DFT results

Bi2In2S3O3 [P1] / PBEsol / cell volume per atom: 20.2 A^3/atom
powellite (calcium molybdate) / LDA / cell volume per atom: 12.1 A^3/atom [experiment: volume = 12.99 Å³/atom (298 K, diffraction)]
SrPtZn [P-6m2, No. 187] / r2SCAN / cell volume per atom: 23.6 A^3/atom
Zr2Al [Amm2] / r2SCAN+D3(BJ) / cell volume per atom: 20.8 A^3/atom
SrO (strontia) [P63/mmc, No. 194], started as wurtzite / rigid-ion Morse (force field) / cell volume per atom: 21.0 A^3/atom [experiment: SrO (Fm-3m): volume = 17.01 Å³/atom (diffraction)]
CdZn3O4 [Amm2] / SevenNet-0 (machine-learned potential) / cell volume per atom: 14.1 A^3/atom
CsGeSb [P3m1] / PBE0 / cell volume per atom: 36.0 A^3/atom
MgSnO3 (magnesium metastannate) [P21/m, No. 11], -2.4% uniaxial strain along [010] / LDA / cell volume per atom: 12.7 A^3/atom